Simulation summary

With GGA-PBEsol, we obtain for the (100) D022-TiGa3 surface (film 3.8 angstroms in thickness) a work function Φ of 4.1 eV.

With PW91, we obtain for silicon ditelluride (SiTe2) in I-42d an atomic volume of 35 Å³ per atom.

Experiment gives GaP (F-43m) an ionisation energy of 5.86 eV. Calculations on the (11-20) hexagonal gallium phosphide surface (film 7.7 angstroms in thickness) with HSE06@PBE yield an E_vac − E_VBM of 6.0 eV.

With PET-OMat-S (machine-learned potential), we obtain for Ta2Ga3 in P4/m a lowest optical phonon frequency at Γ (imaginary shown as negative) of 91.07 1/cm.

Calculations on Co4GeSi3 in R3 with GGA-PBEsol yield a computed energy gap between occupied and unoccupied states of 0.000 eV.

With GGA-PBE, we obtain for a neutral Al vacancy (next to 8 Al and 4 Ni) in NiAl3 in Cmmm (48-atom cell, Ni-rich) (remark: doubtful: it includes the strain energy of another functional's geometry) a ΔEf of 0.5 eV.

With PBE+D3(BJ), we obtain for SnGeSi6O16 in C2 (remark: doubtful: it includes the strain energy of another functional's geometry) an energy relative to the composition-weighted average of GeSi3O8 and SnSi3O8 in their C2 forms of 2.360 meV per atom.

Calculations on Ge substituting for As in Al3P2As in P3m1 (1 in 4) with PBE+D3(BJ) (remark: doubtful: the moment doesn't fit the electron count, so bands are partly filled on this k-mesh) yield a computed largest Eg near the Fermi energy of 0.729 eV and a computed energy gap between occupied and unoccupied states of 0.000 eV.

With GGA-PBE, we obtain for the (010) Ni2SiGe surface in Pmc21 (film 16.9 angstroms in thickness) a density of electronic states g(E) within roughly 0.2 eV on either side of the Fermi level of 0.438 states/eV per atom.

Calculations on the (11-20) Hg2Zn3S5 surface in R3m (film 3.9 angstroms in thickness) with GGA-PBEsol yield an E_vac − E_VBM of 5.9 eV.

Calculations on a neutral C vacancy (site 1 of 5) in HfTa3WC5 in Cm (supercell size: 30 atoms) with GGA-PBE yield an average outward breathing displacement of the defect's nearest neighbours of 0.101 Å and a maximum host-atom displacement of 0.148 Å.

Calculations on the (010) Al4P3As surface in Cm (film 3.9 angstroms in thickness) with GGA-PBEsol yield a surface energy of 0.8 J m⁻².

Calculations on a neutral Co vacancy in beta-cobalt (supercell size: 27 atoms) with GGA-PBE yield a density of electronic states g(E) within roughly 0.4 eV on either side of the Fermi level of 1.157 states/eV per atom, a degree of spin polarisation around EF of -59.85 %, a total magnetic moment per cell of 41.59 μB and a maximum local spin moment of 1.677 μB.

Calculations on W2Ti2C3Si in P-3m1 with rev-vdW-DF2 (remark: doubtful: it includes the strain energy of another functional's geometry) yield a formation energy from the elements of -0.5 eV atom⁻¹.

Calculations on a two-dimensional (2D) nanosheet of Sn2SSe3 in Cm (3-layer slab) with PBE+D3(BJ) (remark: doubtful) yield an E_vac − E_VBM of 5.9 eV.

With r²SCAN, we obtain for a neutral Ge vacancy (site 3 of 4) in Ge4STe3 in Pm (supercell size: 32 atoms, reference: pure elements) a ΔEf of 0.4 eV.

Calculations on a slab cut parallel to the (100) plane of zirconia (ZrO2) (ca. 7 Å thick, outermost oxygen exchanged for sulfur) with GGA-PBEsol yield a work function Φ of 4.4 eV.

Calculations on the (11-20) rhombohedral lanthanum aluminate surface (film 5.4 angstroms in thickness) with r2SCAN+D4 yield a surface energy of 1.5 J m⁻².

With GGA-PBEsol, we obtain for the (111) gamma′-NbCo3 surface (film 8.3 angstroms in thickness) a surface energy of 3.0 J m⁻².

In the lab, SiO2 (phase not stated) shows a mean surface energy of 0.287 J/m² (surface free energy in vacuo). Calculations on the (100) surface plane of silica (SiO2) in Pna21 (film 12.7 angstroms in thickness) with LDA (remark: doubtful: it includes the strain energy of another functional's geometry) yield a surface energy of 2.3 J m⁻².

Calculations on a two-dimensional (2D) nanosheet of Cr2AsPS8 with LAK yield a conduction band minimum below the vacuum level of 5.2 eV.

Calculations on a neutral W vacancy (site 1 of 2) in W2MoCrN4 in P3m1 (32-atom cell) with LAK yield a density of electronic states g(E) within roughly 0.4 eV on either side of the Fermi level of 0.327 states/eV per atom, a degree of spin polarisation around EF of -9.58 %, a total magnetic moment per cell of 11.32 μB and a maximum local spin moment of 2.819 μB.

Experimentally, Mo2S3Se (alloy, P63/mmc) has an optical gap of 1.79 eV (1 layer, photoluminescence). Calculations on a two-dimensional (2D) nanosheet of Mo2S3Se in Pm (1 monolayer) with r2SCAN+D3(BJ) yield a computed bandgap energy of 1.7 eV.

With r²SCAN, we obtain for ScAlSi2O7 in C2 a density of 3.475 g/cm^3, a mean nearest-neighbour distance of 1.689 Å and a mean nearest-neighbour (NN) distance of aluminum for a coordination number of 6 of 1.927 Å.

Calculations on Ti substituting for Sb (site 2 of 3) in a sheet of ScSb3Se2Te4 (1 in 6) with WC yield a total magnetic moment per cell of 0.994 μB and a maximum local spin moment of 0.619 μB.

Calculations on a neutral O vacancy (next to 3 Al) in Al2InGaO6 in P-3m1 (30-atom cell, from the pure elements) with LDA (remark: doubtful: it includes the strain energy of another functional's geometry) yield a ΔEf of 7.0 eV.

With GGA-PBE, we obtain for a neutral Ru vacancy in Ru3Sb in Pm-3m (in the antimony-rich limit, using a cell of 32 atoms) (remark: doubtful: it includes the strain energy of another functional's geometry) a ΔEf of 0.6 eV.

Calculations on TiCu in P-6m2 with BLYP yield a density of electronic states g(E) within roughly 0.2 eV on either side of the Fermi level of 1.206 states/eV per atom and a Fermi velocity averaged over the Fermi surface of 2.685 10⁵ m/s.

Calculations on a two-dimensional (2D) nanosheet of Hf2Sn2S3Se5 in Cm (1 monolayer) with rev-vdW-DF2 (remark: doubtful) yield an E_vac − E_VBM of 6.2 eV.

Calculations on the (110) surface of rock-salt TiN in Fm-3m (9.0 Å film) with MEAM (force field) yield a surface energy of 3.3 J m⁻².

Calculations on the (11-20) surface of Pb2STe in R-3m (4.4 Å film) with WC yield a conduction band minimum below the vacuum level of 3.3 eV.

Calculations on a neutral Ga vacancy in α-gallium oxide in R-3c (in the gallium-rich limit, using a cell of 40 atoms) with rSCAN (remark: doubtful: it includes the strain energy of another functional's geometry) yield a ΔEf of 9.8 eV.